DFT results

## tetragonal zirconium palladium aluminum antimonide Zr₂Pd₂AlSb (space group I4̄2d, tetragonal), hole transport
r2SCAN + spin-orbit coupling results
remark: The undoped crystal's own electrons and holes change the coefficient by 10 μV/K or more up to 10¹⁹ per cm³ at 600 K and up to 10²⁰ at 900 K, and the second set's often at heavier doping and lower temperature too. Those values, of which some even have their sign reversed, hang on the gap, and on giving electrons and holes the same relaxation time. HSE06 gives these bands a gap of 0.79 eV
Seebeck coefficient at 900 K and a carrier concentration of 1e+18 cm⁻³: -222 μV K⁻¹
Seebeck coefficient at 900 K and a carrier concentration of 1e+19 cm⁻³: -2 μV K⁻¹
Seebeck coefficient at 900 K and a carrier concentration of 1e+20 cm⁻³: 383 μV K⁻¹
Seebeck coefficient at 900 K and a carrier concentration of 1e+21 cm⁻³: 210 μV K⁻¹

## BaSr3Sb2O (space group I4mm)
r2SCAN+rVV10 results
rms vibrational amplitude of barium along a single axis at T = 0 K: 0.042 Å
rms vibrational amplitude of strontium along a single axis at T = 0 K: 0.044 Å
rms vibrational amplitude of antimony along a single axis at T = 0 K: 0.040 Å
rms vibrational amplitude of oxygen along a single axis at T = 0 K: 0.065 Å

## cubic CsCdCl3 (space group Pm-3m)
r2SCAN+rVV10 results
E_f: -1.9 eV per atom
experimental value: CsCdCl3 (6-layer polytype, P63/mmc): formation enthalpy = -873 kJ/mol (powder, 298.1 K, solution calorimetry)

## cubic PdAsS (space group P2₁3, cubic), palladium 3d core state, reference: palladium, in space group 225
r2SCAN results
binding energy below the Fermi energy: 336.60 eV
XPS binding energy shift: 1.52 eV
initial-state term of the binding energy shift ΔEB: 1.28 eV
final-state relaxation component of ΔBE: 0.23 eV

## monoclinic InSeS (space group P2₁/c, monoclinic), electrons in the conduction band
HSE06 + spin-orbit coupling results
Seebeck coefficient at 600 K and a carrier concentration of 1e+18 cm⁻³: -570 μV K⁻¹
Seebeck coefficient at 600 K and a carrier concentration of 1e+19 cm⁻³: -373 μV K⁻¹
Seebeck coefficient at 600 K and a carrier concentration of 1e+20 cm⁻³: -186 μV K⁻¹
Seebeck coefficient at 600 K and a carrier concentration of 1e+21 cm⁻³: -48 μV K⁻¹

## tetragonal AgGaSiSe₄ (space group I4̄, tetragonal)
r2SCAN+rVV10 results
avg. on-site spring constant k of Ag: 54 N/m
avg. on-site spring constant k of Ga: 157 N/m
avg. on-site spring constant k of Si: 239 N/m
avg. on-site spring constant k of Se: 141 N/m

## PtSnSe4 (space group C2/m)
r2SCAN+rVV10 results
remark: without LO-TO splitting
highest Γ-point phonon frequency: 234 1/cm

## tetragonal calcium bismuth telluride Ca₄Bi₂Te (space group I4̄2d, tetragonal), hole transport
r2SCAN + spin-orbit coupling results
remark: The undoped crystal's own electrons and holes change the coefficient by 10 μV/K or more up to 10¹⁸ per cm³ at 900 K, and the second set's often at heavier doping and lower temperature too. Those values hang on the gap, and on giving electrons and holes the same relaxation time. r2SCAN usually makes a gap too narrow. HSE06 gives these bands a gap of 1.19 eV
(PF/τ)_max (300 K, abs(S) ≥ 100 μV/K): 2.8 ×10¹⁰ W/(m K² s)